Calculated properties

According to r2SCAN+U, ZnIn2VO6 (space group P1) has an onset of opposite-spin states below the top of the valence band of 1.12 eV and a CBM offset between the two spin channels of 0.51 eV.

According to r²SCAN, RbPdH2 (space group Cmcm) has a N(EF) of 0.14 per eV per atom.

At the r²SCAN level, Sc2W3Si4 (space group Pnma) shows a theoretical band gap in the presence of spin-orbit coupling of 0.00 eV.

According to r²SCAN, magnesium dititanate (space group P2_1) has a ΔEf of -3.27 eV atom⁻¹. Measurements on MgTi2O5 (Cmcm) find a formation enthalpy of -2509 kJ/mol (298 K, NIST-JANAF thermochemical tables).

According to HSE06, Cu9O2(PO4)4(OH)2 (space group P-1) has a highest Cu on-site moment magnitude within atom-centered spheres of 0.77 Bohr magnetons and a highest O on-site moment magnitude within atom-centered spheres of 0.14 Bohr magnetons.

At the r2SCAN+rVV10 level, C16H22O2 (space group P-1) shows a ratio of bulk to shear moduli (K/G) of 1.95, a longitudinal acoustic velocity of 3.86 km s⁻¹, a sound velocity vT (shear mode) of 2.13 km s⁻¹, a Debye sound velocity vD of 2.37 km s⁻¹, a ΘD of 350 K and a minimum phonon thermal conductivity of 1.1 W/(m K).

At the r²SCAN level, AgTa3O8 (space group Ibam) shows a theoretical minimum direct energy gap of 2.50 eV and a theoretical band gap in the presence of spin-orbit coupling of 2.44 eV.

At the r2SCAN+U level, KPbPuCl6 (space group P4_2nm) shows a site-resolved magnetic moment (Pu) of 4.73 Bohr magnetons.

According to r²SCAN, Ti3Nb (space group Pmmn) has a shear modulus μ of 28.8 GPa, a modulus of elasticity in tension of 80.4 GPa, a Poisson ratio of 0.39, a density of 5.63 g cm⁻³, a bulk modulus of elasticity of 127 GPa and a Ranganathan–Ostoja-Starzewski anisotropy index of 5.5.

At the r²SCAN level, SrRh6SbAs3 (space group P-6m2) shows a Sr-4d N(EF) per eV per Sr atom of 0.23, a Rh-4d N(EF) per eV per Rh atom of 0.66, a Sb-5s N(EF) per eV per Sb atom of 0.029, a Sb-5p N(EF) per eV per Sb atom of 0.17, an As-4s N(EF) per eV per As atom of 0.030 and an As-4p N(EF) per eV per As atom of 0.34.

According to r²SCAN, Y2Ni2Te (space group P-6m2) has a free-carrier plasma frequency of 2.94 eV, a Fermi-surface rms average of vF of 2.78 ×10⁵ m/s, an electrical resistivity times electron MFP of 19.9 ×10⁻¹⁶ Ω m², a ħω_p,min of 1.15 eV, a maximum plasma frequency of 3.50 eV and a best-axis ρλ of 14.2 ×10⁻¹⁶ Ω m².

At the r²SCAN level, Pt3Cu4 (space group R-3) shows a n(Pt 5d) per atom summed over filled states of 9.2, a Pt 5d-band center vs. EF (occupied states) of -2.88 eV, a n(Cu 3d) per atom summed over filled states of 9.7 and a Cu 3d-band center vs. EF (occupied states) of -2.30 eV.

According to r²SCAN, SrCoNiGe2 (space group I-4m2) has a volume of 17.9 Å³/atom.

According to HSE06, CrGeMoO6 (space group P4_2nm) has a theoretical minimum direct energy gap of 2.38 eV.

According to r²SCAN, CaAuGa3 (space group I4mm) has a colour parameter L* of 83, a redness (a*) of -2, a b* of 5 and a metric chroma C*ab of 5.

At the r²SCAN level, Ca2GaRhO6 (space group P2_1/c) shows a Ga quadrupolar coupling constant CQ (absolute value) of 6.17 MHz, a highest zero-field quadrupole resonance frequency of the Ga nuclei of 3.50 MHz, an electric field gradient (EFG) Vzz at rhodium nuclei of 6.07 ×10²¹ V/m² and an electric field gradient asymmetry η at the rhodium nucleus of 0.62.

According to r²SCAN, Pt6AuSn (space group P4/mmm) has a volume of 16.0 Å³/atom.

At the r2SCAN+rVV10 level, Cs4Re6S13 (space group C2/c) shows a conduction-band density-of-states effective mass of 4.9 m_e, an effective conduction band density of states (300 K) of 2.7e+20 cm⁻³, an energy separation between the two lowest conduction bands of 0.00 eV, a hole effective mass mp* of 1.9 m_e, a valence band DOS mass of 2.6 m_e and an effective density of states in the valence band at 300 K of 1e+20 cm⁻³.

At the r²SCAN level, Cs3BiF8 (space group P6_3mc) shows an energy above hull (E_hull) of 0.0 meV/atom, an E_coh per atom of 3.58 eV atom⁻¹, a density of 5.06 g cm⁻³ and a formation energy E_f calculated with spin–orbit coupling (SOC) of -2.585 eV atom⁻¹.

At the r²SCAN level, LaFeNi2 (space group P63/mmc) shows a dNN(Fe–Ni) of 2.40 Å and a dNN(La–Ni) of 2.82 Å.

At the HSE06 level, ZnFeSi2O6 (space group C2/c) shows a theoretical minimum direct energy gap of 3.20 eV.

According to r²SCAN, SrIrTeO6 (space group P-31c) has a n(Ir 5d) per atom summed over filled states of 6.6, a DOS-weighted average of E − E_VBM over occupied Ir 5d states of -3.35 eV, a n(Te 5s) per atom summed over filled states of 0.8, a DOS-weighted average of E − E_VBM over occupied Te 5s states of -10.50 eV, a n(Te 5p) per atom summed over filled states of 1.3 and a DOS-weighted average of E − E_VBM over occupied Te 5p states of -6.80 eV.

According to r²SCAN, CaCu2Al2 (space group P4/nmm) has a free-carrier plasma frequency of 5.68 eV, a Fermi-surface rms average of vF of 7.06 ×10⁵ m/s, an electrical resistivity times electron MFP of 11.5 ×10⁻¹⁶ Ω m², a ħω_p,min of 4.56 eV, a maximum plasma frequency of 6.16 eV and a best-axis ρλ of 9.46 ×10⁻¹⁶ Ω m².

According to r2SCAN+rVV10, AgCl4F (space group C2/c) has a mean Bader atomic volume of silver of 20.2 Å³, a mean Bader atomic volume of chlorine of 26.2 Å³ and a mean Bader atomic volume of fluorine of 12.6 Å³.

At the r²SCAN level, La2Bi2O7 (space group Fd-3m) shows a n(La 5d) per atom summed over filled states of 1.1, a La 5d-band center vs. EF (occupied states) of -3.95 eV, a n(La 4f) per atom summed over filled states of 0.2, a La 4f-band center vs. EF (occupied states) of -3.08 eV, a n(Bi 6s) per atom summed over filled states of 1.5 and a Bi 6s-band center vs. EF (occupied states) of -9.31 eV.

According to r2SCAN+rVV10, CsTlCl3 (space group I4/m) has an energy spacing of the two uppermost valence bands of 1.41 eV.

At the r²SCAN level, ZrZn8 (space group I4/mmm) shows a mean Bader atomic volume of zirconium of 15.3 Å³ and a mean Bader atomic volume of zinc of 15.1 Å³.

According to r²SCAN, Sc2MnPd5 (space group Pbam) has a dNN(Mn–Pd) of 2.67 Å and a dNN(Sc–Pd) of 2.75 Å.

According to r²SCAN, ScFe2Ga (space group Pmma) has a free-carrier plasma frequency of 3.65 eV, a Fermi-surface rms average of vF of 3.72 ×10⁵ m/s, an electrical resistivity times electron MFP of 15.9 ×10⁻¹⁶ Ω m², a ħω_p,min of 3.21 eV, a maximum plasma frequency of 4.11 eV and a best-axis ρλ of 13.9 ×10⁻¹⁶ Ω m².

According to r2SCAN+U+rVV10, Cr(NH3)F3 (space group Aem2) has an electric field gradient (EFG) Vzz at chromium nuclei of -5.96 ×10²¹ V/m², an electric field gradient asymmetry η at the chromium nucleus of 0.03, a Cr quadrupolar coupling constant CQ (absolute value) of 21.6 MHz, a highest zero-field quadrupole resonance frequency of the Cr nuclei of 10.8 MHz, an electric field gradient (EFG) Vzz at nitrogen nuclei of -4.17 ×10²¹ V/m² and an electric field gradient asymmetry η at the nitrogen nucleus of 0.01.

According to r2SCAN+rVV10, IrO(Se2O5)(SeO3) (space group Cc) has an in-plane electron effective mass of 7.3 m_e, a conduction-band density-of-states effective mass of 5.3 m_e, an effective conduction band density of states (300 K) of 3.1e+20 cm⁻³, an energy separation to the next conduction band of the same spin of 0.00 eV, a spin splitting between the conduction band edges of 0.51 eV and a hole effective mass mp* of 5.0 m_e.

According to r2SCAN+rVV10, RbBa2LaTe4 (space group P2/m) has a dNN(La–Te) of 3.25 Å, a dNN(Ba–Te) of 3.41 Å and a dNN(Rb–Te) of 3.47 Å.